According to PBEsol, PtSi (platinum monosilicide) [Pm-3m] has a mass density of 13.12 g/cc, a mean nearest-neighbour (NN) spacing of 2.637 Å, a unit-cell parameter a of 3.045 Å and a smallest separation between any platinum atom and another atom of 2.637 Å. Experimentally, PtSi (orthorhombic, Pnma) has a density of 12.4 g/cm³ (298 K). According to PBE, titanium niobium oxide (TiNbO4) [Cmmm] has a mass density of 4.992 g/cc, a mean nearest-neighbour (NN) spacing of 2.004 Å, a unit-cell parameter a of 6.685 Å, a b of 6.826 Å, a unit-cell edge length c of 2.986 Å and an average distance from the Ti site to its 6 nearest neighbors of 1.997 Å. According to PBEsol, Li4TeO5 [P-1] has a mass density of 4.267 g/cc, a mean nearest-neighbour (NN) spacing of 1.975 Å, a unit-cell parameter a of 5.111 Å, a b of 5.167 Å, a unit-cell edge length c of 7.767 Å and an average distance from the Li site to its first coordination shell of 2.130 Å. Experiment gives it a = 5.098, b = 5.175, c = 7.749 Å (on the paper's own axes). According to PBEsol, gold lithium iodide (AuLiI2) [R3m] has a mass density of 5.860 g/cc, a mean nearest-neighbour (NN) spacing of 2.752 Å, a unit-cell parameter a of 4.577 Å and an average distance from the Li site to its 4 nearest neighbors of 2.751 Å. At the PBEsol level, rock-salt lithium chloride [Fm-3m] ((110)-plane biaxial strain: +1%) shows a mass density of 2.141 g/cc, a mean nearest-neighbour (NN) spacing of 2.536 Å, a minimum distance from Li to its nearest neighbors of 2.536 Å, a first-shell Li bond distance (max.) of 2.556 Å and a strain component in the direction normal to (110) of -0.536 %. In experiments on unstrained LiCl (rock salt, Fm-3m), the density is 2.068 g/cm³ (295 K, X-ray density). According to PBEsol, Ba2TiSnO6 [Fm-3m] (at 8 GPa) has a mass density of 6.973 g/cc, a mean nearest-neighbour (NN) spacing of 2.135 Å and an average distance from the Ba site to its 12 nearest neighbors of 2.828 Å. At the PBE level, vanadium niobium carbide (V4NbC5) [I4/mmm] shows a mass density of 6.212 g/cc, a mean nearest-neighbour (NN) spacing of 2.061 Å, a unit-cell parameter a of 3.005 Å, a unit-cell edge length c of 21.12 Å and an average distance from the V site to its 6 nearest neighbors of 2.113 Å. According to LDA, stishovite (silicon(IV) oxide) has a mass density of 4.372 g/cc, a mean nearest-neighbour (NN) spacing of 1.750 Å, a unit-cell parameter a of 4.146 Å, a unit-cell edge length c of 2.656 Å and a smallest separation between any silicon atom and another atom of 1.750 Å. When it is measured, the density is 4.287 g/cm³ (stishovite, X-ray density) and a = 4.178 Å (stishovite, 296 K, X-ray diffraction). According to PBE, copper indium gallium selenide (Cu2InGaSe4) [Fmm2] has a mass density of 5.419 g/cc and a mean nearest-neighbour (NN) spacing of 2.470 Å. According to PBE, Cu2GePSb [P4mm] has a mass density of 5.884 g/cc, a mean nearest-neighbour (NN) spacing of 2.542 Å, a unit-cell parameter a of 3.600 Å, a unit-cell edge length c of 7.673 Å and an average distance from the Sb site to its 5 nearest neighbors of 2.812 Å. At the PBE level, Cs2HfCl3I3 [R3m] shows a mass density of 3.990 g/cc, a mean nearest-neighbour (NN) spacing of 2.933 Å, a unit-cell parameter a of 8.291 Å and an average distance from the Hf site to its 6 nearest neighbors of 2.669 Å. At the PBE level, Fe4CuNi2 intermetallic [R-3m] shows a mass density of 8.133 g/cc, a mean nearest-neighbour (NN) spacing of 2.414 Å, a unit-cell parameter a of 4.070 Å, a unit-cell edge length c of 17.26 Å and an average distance from the Cu site to its 8 nearest neighbors of 2.508 Å. At the r2SCAN level, HgMg5S3Te3 [P3m1] shows a mass density of 3.901 g/cc, a mean nearest-neighbour (NN) spacing of 2.578 Å, a unit-cell parameter a of 4.319 Å, a unit-cell edge length c of 21.11 Å and an average distance from the Mg site to its 4 nearest neighbors of 2.659 Å. According to PBE, GaInAsSb [R3m] has a mass density of 5.258 g/cc, a mean nearest-neighbour (NN) spacing of 2.655 Å, a unit-cell parameter a of 4.386 Å, a unit-cell edge length c of 21.68 Å and an average distance from the In site to its 4 nearest neighbors of 2.755 Å. According to r2SCAN, lithium copper antimonide (Li2CuSb) [F-43m] has a mass density of 5.290 g/cc, a mean nearest-neighbour (NN) spacing of 2.728 Å, a unit-cell parameter a of 6.300 Å and an average distance from the Cu site to its 8 nearest neighbors of 2.728 Å. According to PBEsol, RuNbLaKO6 [F-43m] has a mass density of 6.339 g/cc, a mean nearest-neighbour (NN) spacing of 2.131 Å, a unit-cell parameter a of 7.886 Å and an average distance from the Nb site to its 6 nearest neighbors of 1.966 Å. At the PBEsol level, Ta3SbO10 [P4mm] shows a mass density of 5.222 g/cc, a mean nearest-neighbour (NN) spacing of 1.904 Å, a unit-cell parameter a of 5.276 Å, a unit-cell edge length c of 9.420 Å and an average distance from the Sb site to its 5 nearest neighbors of 1.918 Å. At the PBE level, mercury zinc gallium arsenide (HgZnGaAs2) [P2/m] shows a mass density of 7.250 g/cc, a mean nearest-neighbour (NN) spacing of 2.718 Å, a unit-cell parameter a of 5.435 Å, a b of 3.668 Å, a unit-cell edge length c of 5.789 Å and a lattice angle β of the conventional cell of 105.5 deg. According to PBEsol, IrMnCoSi [F-43m] has a mass density of 11.43 g/cc, a mean nearest-neighbour (NN) spacing of 2.508 Å, a unit-cell parameter a of 5.792 Å and an average distance from the Ir site to its 8 nearest neighbors of 2.508 Å. According to rVV10, Ge2C3 [R-3m] has a mass density of 5.189 g/cc, a mean nearest-neighbour (NN) spacing of 1.790 Å, a unit-cell parameter a of 2.912 Å, a unit-cell edge length c of 47.41 Å and an average distance from the Ge site to its first coordination shell of 2.084 Å. According to PBE, Cu2Ta2O7 [C2] has a mass density of 4.897 g/cc, a mean nearest-neighbour (NN) spacing of 1.864 Å, a unit-cell parameter a of 9.445 Å, a b of 8.470 Å, a unit-cell edge length c of 5.988 Å and a lattice angle β of the conventional cell of 121.7 deg. According to PBEsol, Li2CrO2 [P-3m1] has a mass density of 3.652 g/cc, a mean nearest-neighbour (NN) spacing of 1.985 Å, a unit-cell parameter a of 3.153 Å, a unit-cell edge length c of 5.170 Å and an average distance from the Cr site to its 6 nearest neighbors of 2.202 Å. According to PBEsol, Au3SbS3 [R3c] has a mass density of 9.035 g/cc, a mean nearest-neighbour (NN) spacing of 2.351 Å, a unit-cell parameter a of 10.54 Å, a unit-cell edge length c of 9.272 Å and an average distance from the Au site to its 3 nearest neighbors of 2.553 Å. According to PBEsol, lead zinc telluride (PbZnTe2) [I4/mcm] has a mass density of 8.187 g/cc, a mean nearest-neighbour (NN) spacing of 3.162 Å, a unit-cell parameter a of 7.495 Å, a unit-cell edge length c of 7.622 Å and an average distance from the Pb site to its 4 nearest neighbors of 3.126 Å.